DFT results

At the DFT-r2SCAN level, Na2SrAgH5 (I4/mcm) shows an average volume per atom of 13 Å³ per atom.
At the r²SCAN+rVV10 level, ZrTeSe (F4̄3m) shows a formation energy of -1.3 eV atom⁻¹.
At the DFT-r2SCAN level, ordered W₀.₈Mo₀.₂C (R3̄m) shows an average volume per atom of 10 Å³ per atom.
At the DFT-r2SCAN level, Ca₃Y₃Pd₇ (R3) shows a density of 6.61 g cm⁻³, a formation energy ΔEcp relative to the most competing phases of 41 meV/atom, a cohesive energy per atom of 4.41 eV atom⁻¹ and an electronic density of states at the Fermi level N(EF) of 0.28 per eV per atom.
According to DFT-r2SCAN, the (21̄1̄1) surface plane of MgAu₈ (P3̄1m) has a surface energy of 0.9 J m-2.
According to PBE-D3, HF with O=C(O)C(Cl)(Cl)Cl at 190 °C and 500 Pa (remark: the pressure is the additive's, beside 1,000 Pa of HF) has a helper TS energy on nitride of -0.63 eV, a share of the nitride etch rate (ER) from the helper molecule of 0.55, an additive-assisted transition-state energy on oxide of 0.00 eV and a base-10 logarithm of the selectivity for nitride of 4.38.
According to vdW-DF-cx, Ba₂IrI₂ (P3̄m1) has an average volume per atom of 41 Å³ per atom.
According to DFT-r2SCAN, the (001) surface of KIr2Si2 (I4/mmm) has an electron work function of 1.4 eV.
According to DFT-HSE06, caesium antimony bromide (P3̄m1) has a computed direct gap Eg^dir of 2.38 eV. Experimentally, it has an optical gap of 2.3 eV (trigonal).
At the DFT-r2SCAN level, the (201) surface of OsPtSi (Pnma) shows a surface energy of 2.2 J m-2.
At the DFT-r2SCAN level, Li₄PtIn (P6/mmm) shows a density of 6.05 g cm⁻³, a formation energy ΔEcp relative to the most competing phases of -3 meV/atom, a cohesive energy per atom of 2.86 eV atom⁻¹ and an electronic density of states at the Fermi level N(EF) of 0.34 per eV per atom.
According to r²SCAN+U, LiCrGe₂O₆ (Cm) has an average volume per atom of 9 Å³ per atom. Measurements on LiCrGe2O6 (P21/c) find a volume of 10.79 Å³/atom (295 K, diffraction).